First-principles data

crystal & space group & system & theory & remark & result & experiment \\
\hline
ordered Sn0.25Si0.75 & Fmm2 & +3% [001] uniaxial strain & LDA & without LO-TO splitting & highest Γ-point phonon frequency 475 cm⁻¹ & - \\
RhBi2 & P21/c & -3% biaxial strain in the (001) plane & r2SCAN & - & distance from rhodium to the furthest atom in its first coordination sphere 2.791 Å; strain component in the direction normal to (001) 2.699 % & - \\
CdSnTe2 & P4mm & - & r2SCAN+rVV10 & - & heat of formation -0.07 eV atom⁻¹ & - \\
AlGaInSb3 & P3m1 & - & PET-OMAD-S (machine-learned potential) & - & stiffness matrix element C44 20.02 GPa & - \\
Li3Ge & Fm-3m & - & WC & - & calculated electronic band gap 0.00 eV & - \\
GeSb2Se4 & - & sheet & rev-vdW-DF2 & - & lattice parameter a 3.983 Å; mean distance to the closest neighbouring atom 2.778 Å; geometric thickness (center to center of the outermost atoms) 10.54 Å & - \\
InBN2 & R3m & under 8 GPa pressure & PBE & - & softest optical mode frequency at q = 0 (negative if unstable) 164.3 cm⁻¹ & - \\
AgNi & P-6m2 & - & PBEsol & - & atomic volume 13.6 A^3/atom & - \\
RuZrSi & P-62m & - & PBE & - & atomic volume 16.1 A^3/atom & volume 15.78 Å³/atom (diffraction) \\
Au (gold) & - & under 4 GPa pressure & r2SCAN & - & atomic volume 17.4 A^3/atom & Au (Fm-3m) at ambient pressure: volume 16.96 Å³/atom (diffraction) \\
ordered Zr0.2Ti0.8N & R-3m & - & BLYP & doubtful: it includes the strain energy of another functional's geometry & heat of formation -1.87 eV atom⁻¹ & - \\
ScAlN2 & P3m1 & - & GW (G0W0@PBE) & - & calculated lowest direct bandgap 4.540 eV & - \\
BaS2 & I4/mmm & - & PBE+D3 & - & calculated electronic band gap 1.56 eV & BaS2 (C2/c): band gap 2.7 eV (film, 295 K, optical transmission) \\
Sn3PbSeS3 & Immm & - & SevenNet-l3i5 (machine-learned potential) & - & atomic volume 26.1 A^3/atom & - \\
Al10CoW & R-3 & - & EAM (force field) & - & atomic volume 16.3 A^3/atom & - \\
PtZrS4 & P2/m & -4.5% equibiaxial strain in (100), other strain components zero & PET-OMAD-S+D3(BJ) (machine-learned potential) & - & elastic strain energy 40.69 meV/atom; mean in-plane stress (negative in compression) -8.723 GPa & - \\
NiCoB & Ima2 & -1.5% biaxial strain parallel to (001) & PBE & - & calculated electronic band gap 0.00 eV & - \\
ordered Sn1.5Ge0.5C & Cmc21 & - & revPBE+D3(BJ) & - & density of states within about 0.4 eV of the Fermi energy 0.112 states/eV per atom & - \\
Sn4PdAu3 & P2/m & - & PET-OMat-S (machine-learned potential) & - & atomic volume 23.0 A^3/atom & - \\
NbZrHfSe6 & - & sheet & revPBE & - & work function Φ 5.03 eV & - \\
AlBiO4 & P63mc & - & HSE03 & - & calculated electronic band gap 1.99 eV & - \\
Pt3W & I4/mmm & -1.5% biaxial strain parallel to (001) & EAM (force field) & - & elastic strain energy 2.428 meV/atom; mean in-plane stress (negative in compression) -1.695 GPa & - \\
ordered Zr0.5Ti0.5Se2 & Cmmm & - & PBEsol & - & atomic volume 23.9 A^3/atom & Zr0.5Ti0.5Se2 (P2/m): volume 23.13 Å³/atom (diffraction) \\
CuCoNb6 & Pm-3 & +1.6% [001] uniaxial strain & r2SCAN & - & density of states within about 0.2 eV of the Fermi energy 0.865 states/eV per atom; elastic strain energy 3.926 meV/atom; uniaxial tensile stress (negative in compression) 4.885 GPa & - \\
high-temperature hexagonal caesium copper trichloride & - & - & HSE03 & - & magnetic moment per atom 0.20 μB per atom & - \\
Sn2ZnNi & P-3m1 & - & LDA & - & density of states within about 0.2 eV of the Fermi energy 0.370 states/eV per atom; avg. Fermi velocity vF 9.125 10⁵ m/s; polycrystalline shear modulus in the Voigt-Reuss-Hill approximation 42.18 GPa; VRH Young's modulus 110.3 GPa; stiffness matrix element C11 145.9 GPa; stiffness matrix element C12 77.80 GPa & - \\
L10 PtFe & P4/mmm & - & r2SCAN & - & magnetic moment per atom 1.75 μB per atom & net moment 1.7 μB/atom \\
GaY3As4 & P3m1 & under 8 GPa pressure & revPBE & - & atomic volume 26.4 A^3/atom & - \\
cementite (Fe3C) & Pnma & +1% uniaxial strain along [001] & PBE & - & lattice parameter a 5.041 Å; lattice parameter b 6.719 Å; lattice parameter c 4.547 Å; mass density 7.744 g/cm^3; mean distance to the closest neighbouring atom 1.991 Å; min. C–1NN distance 1.974 Å & Fe3C (Pnma): a = 5.084, b = 6.759, c = 4.518 Å (340 K, diffraction, on the paper's own axes); unstrained Fe3C (Pnma): density 7.694 g/cm³ (298 K) \\
ordered Sc0.75In0.25N & C2/m & -1% biaxial strain parallel to (001) & SevenNet-0 (machine-learned potential) & - & atomic volume 11.7 A^3/atom & - \\
Y2SiGeO7 & Cm & -1% [010] uniaxial strain & r2SCAN & - & conduction-band effective mass 0.49 m₀ & - \\
MoCaBa2O6 & I4/m & - & PBE & - & B0 110 GPa & - \\